DFT (PBEsol) gives WS₂ [I-42d, tetragonal] a V/N of 21.1 Å3/atom. Experimentally, WS2 (R3m) has a volume of 17.74 Å³/atom (diffraction).
DFT (PBEsol) gives TiIr4Al [F-43m] a V/N of 15.6 Å3/atom.
HSE06 hybrid DFT predicts that TaNbO₅ [Pm, monoclinic] has a calculated lowest direct bandgap of 3.786 eV.
rigid-ion Morse (force field) gives Ba₃ZrTi₂O₉ [Cmm2, orthorhombic] (at a pressure of 2.5 GPa) (remark: doubtful) a V/N of 13.3 Å3/atom.
DFT-LDA predicts that RbGaCuN₂ [P-4m2, tetragonal] (uniaxially strained by +1% along [001]) has a calculated bandgap energy of 0.00 eV.
PBE+U gives Ir₃CrO₆ [Cmmm, orthorhombic] a net magnetization of 0.00 μB/atom.
PET-MAD-S 1.6 (machine-learned potential) predicts that KCo₂In₉ [P6/mmm, hexagonal] (at a pressure of 0.5 GPa) has a lowest q = 0 optical phonon frequency ν_opt (minus sign if imaginary) of 17.57 1/cm.
GFN1-xTB (tight binding) gives NiSi₂ [Fm-3m, cubic] (+3% biaxial strain in (001), no Poisson relaxation) (remark: without LO-TO splitting) a highest phonon wavenumber at q = 0 (without LO–TO splitting) of 160 1/cm.
SevenNet-0 (machine-learned potential) gives simple cubic Bi a V/N of 35.3 Å3/atom. Experiment gives Bi (R-3m) a volume of 35.39 Å³/atom (diffraction).
r2SCAN+rVV10 gives CdHgSeTe [Pmm2] a V/N of 31.8 Å3/atom.
DFT-LDA gives α-quartz SiO₂ [P3₂21, trigonal] a total-energy difference E − E_C2/c of -15.17 meV atom⁻¹.
SevenNet-0 (machine-learned potential) predicts that a sheet of ReNbS₂Te₂ (+3.6% equibiaxial in-plane strain) has an E_strained − E_unstrained of 18.92 meV atom⁻¹ and a mean in-plane 2D stress (positive = tensile) of 2.353 N/m.
DFT (PBE) predicts that LaSi₂TaO₈ [I-4m2, tetragonal] has a theoretical density of 5.734 g/cm³, a mean nearest-neighbour (NN) spacing of 1.762 Å, a unit-cell parameter a of 6.951 Å, a c lattice constant of 6.042 Å and an average distance from the La site to its 8 nearest neighbors of 2.410 Å.
SevenNet-l3i5 (machine-learned potential) predicts that ordered Si₀.₅Sn₀.₅ [Pmma, orthorhombic] has a θ_D from the mean sound velocity of 257.5 K.
DFT (PBE) predicts that ordered AlP₀.₅As₀.₅ [R3m, rhombohedral] (+1.5% equibiaxial strain in (0001)) has a unit-cell parameter a of 4.031 Å, a c lattice constant of 19.32 Å, a theoretical density of 2.929 g/cm³, a mean nearest-neighbour (NN) spacing of 2.422 Å, a min. As–1NN distance of 2.475 Å and a first-shell As bond distance (max.) of 2.480 Å.
DFT-LDA predicts that CdSe₂O₅ [C2/c, monoclinic] has an orientationally averaged effective hole mass (harmonic average) of 1.686 m_0.